When HfV₅CN₅ (P3m1) is calculated with DFT (LDA), the atomic volume is 9.0 A^3/atom.

We ran PET-OMAD-S (machine-learned potential) on NaLaHfSnO6 (I-4) (-0.8% uniaxial strain along [110]) and found that its atomic volume is 13.0 A^3/atom.

We ran PET-MAD-S 1.6 (machine-learned potential) on SnSi2 (Imm2) and found that its atomic volume is 24.7 A^3/atom.

We ran DFT-PBE on In4PAsSb2 (P3m1) and found that its atomic volume is 31.9 A^3/atom.

We ran PBE+U on the calcium chromium oxide Ca₃Cr₂O₇ (Cmc2₁) and found that its atomic volume is 11.7 A^3/atom.

We ran DFT (LDA) on TaReS₂Se₂ (P3m1) and found that its atomic volume is 18.5 A^3/atom.

We ran PET-OMAD-S (machine-learned potential) on CaF2-type CoSi₂ (-0.75% isotropic strain within the (111) plane) and found that its atomic volume is 12.4 A^3/atom. When unstrained CoSi2 (Fm-3m) is measured, the volume is 12.87 Å³/atom (diffraction).

We ran revPBE on the cesium silver fluoride CsAgF₂ (R3̄m) and found that its atomic volume is 21.5 A^3/atom.

We ran DFT (LDA) on the sodium cobalt gallium oxide Na₂CoGaO₄ (P3̄m1) (at 5 GPa) and found that its atomic volume is 9.2 A^3/atom.

When the barium tantalum titanium oxide Ba₃TaTi₂O₉ (P4/mmm) (uniaxial [110] strain of -3%) is calculated with MACE-MPA-0 (machine-learned potential), the atomic volume is 13.5 A^3/atom.

We ran EAM (force field) on Co3NiCu2 (Cm) (+2% uniaxial strain along [010]) and found that its atomic volume is 11.4 A^3/atom.

We ran DFT-r2SCAN on the cobalt palladium silicide Co₃Pd₂Si₁₀ (C2/m) and found that its atomic volume is 13.7 A^3/atom.

We ran rev-vdW-DF2 on SnGe₇Se₅Te₃ (Pm) (+1.5% isotropic strain within the (001) plane) and found that its atomic volume is 26.4 A^3/atom.

When Hf₂ZrCN₂ (I4/mmm) is calculated with DFT-PBEsol, the atomic volume is 11.8 A^3/atom.

When B₄N₃P (P6̄m2) is calculated with MACE-MPA-0+D3(BJ) (machine-learned potential), the atomic volume is 10.0 A^3/atom.

We ran DFT-PBEsol on Pb6S5Se (C2/m) (at 2 GPa) and found that its atomic volume is 25.2 A^3/atom.

We ran DFT-PBEsol on SbGaAl₂N₄ (P4̄2m) and found that its atomic volume is 12.5 A^3/atom.

We ran DFT-PBE on ordered ZnS₀.₅Se₀.₅ (P6₃mc) (+3% isotropic strain within the (0001) plane) and found that its atomic volume is 22.8 A^3/atom.

We ran DFT-PBE on ordered Sn₁.₅Si₃.₅C (P3m1) (at 4 GPa) and found that its atomic volume is 20.6 A^3/atom.

When hcp Ir (P6₃/mmc) (-2% isotropic strain within the (0001) plane) is calculated with DFT-PBE, the atomic volume is 14.3 A^3/atom. Experimentally, unstrained Ir (Fm-3m) has a volume of 14.15 Å³/atom (diffraction).

We ran CHGNet 0.3.0 (machine-learned potential) on ordered Mo₀.₇₅W₀.₂₅Si₂ (Immm) (+1.5% isotropic strain within the (010) plane) and found that its atomic volume is 13.8 A^3/atom.

We ran DFT (LDA) on the indium gallium aluminum selenide InGa₅Al₂Se₈ (P3m1) and found that its atomic volume is 24.1 A^3/atom.

We ran DFT-PBEsol on bcc Ta and found that its atomic volume is 17.7 A^3/atom. In experiments on it, the volume is 18.01 Å³/atom (diffraction).

We ran PBE+SOC on CsCdI2Br (Pmmm) and found that its atomic volume is 40.6 A^3/atom.

When the tantalum vanadium sulfide Ta₃VS₁₀ (P4mm) is calculated with DFT-PBE, the atomic volume is 33.3 A^3/atom.

We ran PBE+D3(BJ) on ordered GaTe₀.₅Se₀.₅ (P6₃mc) (+3% isotropic strain within the (0001) plane) and found that its atomic volume is 28.4 A^3/atom.

We ran PET-MAD-S 1.6 (machine-learned potential) on the palladium nickel germanide PdNiGe₂ (Pmn2₁) (uniaxial [001] strain of +2%) and found that its atomic volume is 14.9 A^3/atom.

We ran DFT (LDA) on ZnAg₃ intermetallic (Pm3̄m) and found that its atomic volume is 15.4 A^3/atom.

We ran CHGNet 0.3.0 (machine-learned potential) on ordered Ca₀.₅Sr₀.₅O₂ (I422) (uniaxial [001] strain of +1.5%) and found that its atomic volume is 12.7 A^3/atom.

We ran r2SCAN+rVV10+SOC on 2H-WTe₂ (P6₃/mmc) and found that its atomic volume is 25.7 A^3/atom.

When ZrSnSSe₃ (P3m1) (-2.4% isotropic strain within the (0001) plane) is calculated with r2SCAN+rVV10, the atomic volume is 24.5 A^3/atom.

When ordered Cd₀.₅Hg₀.₅Se (Cm) is calculated with MACE-MPA-0+D3(BJ) (machine-learned potential), the atomic volume is 29.3 A^3/atom.